Calculated properties

At the r2SCANh, of the electrons alone, at long wavelengths level, Na₃Ag₂AuS₃ [Cmcm] shows a Δn of 0.637 and an optical index n of 1.956.

At the r2SCAN, of the electrons alone, at long wavelengths level, ZrO(SeO₃) [Pnma] shows a Δn of 0.109 and an optical index n of 1.944.

At the r2SCAN, of the electrons alone, at long wavelengths level, LiBiTe₂ [I4₁/amd] shows a Δn of 3.007 and an optical index n of 6.207.

According to r2SCAN, of the electrons alone, at long wavelengths, Zr₂TiO₆ [Pbcn] has a Δn of 0.171 and an optical index n of 2.328.

According to r2SCAN, of the electrons alone, at long wavelengths, CaScAsF₂ [P3m1] has a Δn of 0.571 and an optical index n of 2.408.

In the lab, Ga2Se3 (F-43m) shows a refractive index of 2.7 (Wemple-DiDomenico fit to the index from reflectance below the gap). At the r2SCANh, of the electrons alone, at long wavelengths level, β-gallium(III) selenide shows a Δn of 0.064 and an optical index n of 2.561.

At the PBEsol+U, on the structure from r2SCAN+rVV10, of the electrons alone, at long wavelengths level, Ba₂FeSbS₅ [Pnma] shows a Δn of 0.029 and an optical index n of 2.708.

According to r2SCANh, of the electrons alone, at long wavelengths, BaTa₂O₆ (barium metatantalate) [C2/m] has a Δn of 0.144 and an optical index n of 1.879.